Compound  Space group  System  Functional  Remark  Result  experiment
Cd2Ba  Imma  -  PBEsol  -  volume 30 Å³/atom  -
La2GeCl2  R-3m  +2.4% equibiaxial strain in (0001)  r2SCAN+D3(BJ)  -  volume 31 Å³/atom  -
Pb4SnSe5  R-3m  -2.4% strain applied along the [1-100] axis  PET-MAD-S 1.6 (machine-learned potential)  -  volume 29 Å³/atom  -
SrYCuS2Se  Cmcm  -  PBEsol  -  mean electron effective mass 0.77 m_e  -
ordered Hg0.125Cd0.375Zn0.5Te  R3m  -  HSE06  -  computed band gap 1.4 eV  -
LuC2 (lutetium dicarbide)  C2/c  keeping the GdC2 lattice  PBEsol  -  bulk modulus 60 GPa  -
ordered In0.2Ga0.2Al0.6P  R3m  +3.6% biaxial strain parallel to (0001), zero out-of-plane strain  LDA  -  mean electron effective mass 0.12 m_e  -
ordered Mg0.25Hg0.5Zn0.25Te  R3m  -  WC  -  volume 32 Å³/atom  -
Cu5CrP  P4/mmm  -  PBEsol  not the ground state; doubtful  magnetocrystalline anisotropy (positive for an easy axis) -0.012 meV/atom; magnetocrystalline anisotropy per volume (positive for an easy axis) -0.155 MJ/m³  -
kesterite-type copper cadmium tin selenide  -  -  HSE06  -  volume 25 Å³/atom  Cu2CdSnSe4 (I-42m): volume 24.26 Å³/atom (diffraction)
L12 Pd3V  -  +4.5% [001] uniaxial strain, lateral dimensions fixed  TPSS  doubtful  mean Fermi velocity 2.304 10⁵ m/s  -
B20 AlPt  P2_13  -  SCAN  -  density of states within about 0.2 eV of the Fermi level 0.173 states/eV per atom  -
Ca2ZnO3  P-3m1  -  HSE06  -  formation energy -2.5 eV/atom  -
In3Sc4N7  I4/mmm  I4/mmm atomic arrangement with 57% mixed pairs  TPSS  doubtful: it includes the strain energy of another functional's geometry  energy relative to the I4mm order 18.23 meV/atom  -
ordered MgS0.5Te0.5  Pmc2_1  -  r2SCAN  -  computed band gap 2.7 eV  -
Hf3NbRu3Co  Amm2  -  PBEsol  -  volume 16 Å³/atom  -